Simulation summary

InCoTiS₃ (space group P2₁/m, #11), Cd(Ti) defect, 1 out of 6 by PBEsol => density of states within about 0.4 eV of the Fermi level 0.550 states/eV per atom, spin polarisation near the Fermi level -8.58 %, net spin moment of the cell 3.385 μB, largest spin moment on one atom 0.651 μB
Ti₂Ir₁₃Rh (space group Amm2, #38), two solute atoms far from each other by HSE06 (remark: doubtful: it includes the strain energy of another functional's geometry) => interaction energy of the pair (negative for attraction) 0.148 eV
ferrous pyrophosphate (space group C2/m, #12) by mBEEF (remark: doubtful: it includes the strain energy of another functional's geometry) => formation energy -2.11 eV per atom
WCoNi₂ (space group I4̄m2, #119), neutral Vac(Ni) defect (site 1 of 2), calculated in a cell of 32 atoms by r2SCAN => density of states within about 0.4 eV of the Fermi level 0.725 states/eV per atom
ZrNi₂Si₂ (space group I4/mmm, #139), Li(Ni) defect, 1 out of 10 by N12 => density of states within about 0.4 eV of the Fermi level 0.512 states/eV per atom
Ag3In4Sn (space group P3m1), Pb substituting for Sn, 1 in 4 by r²SCAN+SOC (remark: doubtful: it includes the strain energy of another functional's geometry) => substitution energy -0.11 eV
ordered Mg₀.₅Zn₀.₅Sc(110) (space group P4mm, #99), thickness t = 8.9 Å by AM05 => work function 2.64 eV
NbRhPtCu (space group I4̄m2, #119) by PET-MAD-S 1.6 (machine-learned potential) => lowest optical phonon at the zone centre (negative if imaginary) 132.8 cm⁻¹
ordered MoSe₁.₆Te₀.₄ (space group Cm, #8), nanosheet, 1 monolayer by r²SCAN+D3(BJ) => electron affinity 3.91 eV
BaPd₈P₂(001) (space group C2/m, #12), thickness t = 15.0 Å by r2SCAN => surface energy 1.22 J/m²
ordered W₀.₅Mo₀.₅S₁.₅Se₀.₅ (space group Pmc2₁, #26), nanosheet, 1 monolayer by PET-MAD-S 1.6+D3(BJ) (machine-learned potential) => cleavage energy 0.48 J/m²
Cs2SrMnBr6 (space group P-3m1) by LDA => largest spin moment on one atom 4.260 μB
Sr2FeTaO6 (space group P21/c), (010) surface, 11.2 Å film by r2SCAN (remark: not the ground state) => net magnetic moment 0.50 μB per atom
Zr₂AuC (space group P2₁/m, #11) by PBEsol => density of states within about 0.4 eV of the Fermi level 0.593 states/eV per atom
Al₂₇Cu₂Ni₁₆ (space group Cm, #8), middle impurity pair by mBEEF (remark: doubtful: it includes the strain energy of another functional's geometry) => interaction energy of the pair (negative for attraction) -0.003 eV
CuSiO3 (space group Pmma), Fe substituting for Cu, 1 in 8 by HSE06 (remark: not the ground state; doubtful) => calculated widest gap near the Fermi level 2.108 eV [experiment: undoped CuSiO3 (dehydrated dioptase, R-3): band gap = 3.52 eV (powder, 300 K, UV-VIS reflectance)]
La₃RhIn₃Si₂ (space group P31m, #157), neutral Vac(Si) defect, 27-atom cell, μi = μi(pure element) by AM05 (remark: doubtful: it includes the strain energy of another functional's geometry) => formation energy 1.65 eV
gamma-trititanium pentoxide, Li(Ti) defect (site 2 of 2), 1 out of 12 by PBEsol => density of states within about 0.4 eV of the Fermi level 0.575 states/eV per atom
RbLi₂F₃(100) (space group I4/mmm, #139), thickness t = 3.9 Å by HSE06 => surface energy 0.36 J/m²
ZrCuGe₂ (space group P4/nmm, #129), Pd(Cu) defect, 1 out of 8 by r2SCAN => lattice constant a 3.795 Å, lattice constant c 9.236 Å, mean distance from the doped site to its 8 nearest neighbours 2.606 Å, change in volume per atom 0.799 %
KHg2AlS4 (space group I222), (100) surface, 12.8 Å film by LDA (remark: doubtful: it includes the strain energy of another functional's geometry) => surface energy 0.52 J/m²
NaBa4B3N6 (space group Im-3m), Sr substituting for Ba, 1 in 16 by HSE06 => calculated widest gap near the Fermi level 3.209 eV, calculated gap between filled and empty levels 3.209 eV
Na₂CdBr₄ (space group Cmmm, #65), Rb(Na) defect, 1 out of 8 by r²SCAN+rVV10 => substitution energy 0.05 eV
CrAu₈(110) (space group I4/mmm, #139), thickness t = 12.2 Å by r2SCAN => mean distance to the nearest neighbour 2.845 Å, distance between the film's outermost nuclei 10.25 Å, shortest distance between two atoms 2.816 Å
ordered HfS₁.₆Se₀.₄ (space group C2/m, #12), nanosheet, 1 monolayer by r²SCAN+D3(BJ) => electron affinity 5.02 eV
BiIn2Sb3Te9 (space group P1), neutral F interstitial, 30-atom cell, from the pure elements by rVV10 => formation energy -2.36 eV
IrPt₈(001) (space group I4/mmm, #139), thickness t = 3.9 Å by r2SCAN => density of states within about 0.2 eV of the Fermi level 1.330 states/eV per atom
macedonite (PTO), Ag(Ti) defect, 1 out of 8 by HSE06 (remark: doubtful) => net spin moment of the cell 0.500 μB, largest spin moment on one atom 0.329 μB
TaRh₂(100) (space group Cmmm, #65), thickness t = 5.8 Å by LDA => work function 4.65 eV
ordered Hf₁.₅Zr₀.₅Ti₂Al₃ (space group Imm2, #44) by TM (remark: doubtful: it includes the strain energy of another functional's geometry) => formation energy -0.43 eV per atom
Ca₂Pt₃NiSi₄ (space group P4̄m2, #115), neutral Ni(Si) defect (site 1 of 3), calculated in a cell of 30 atoms by HSE06 => density of states within about 0.4 eV of the Fermi level 0.421 states/eV per atom
AuInO₂ (space group R3̄m, #166) by SevenNet-0 (machine-learned potential) => volume 15.4 Å³ per atom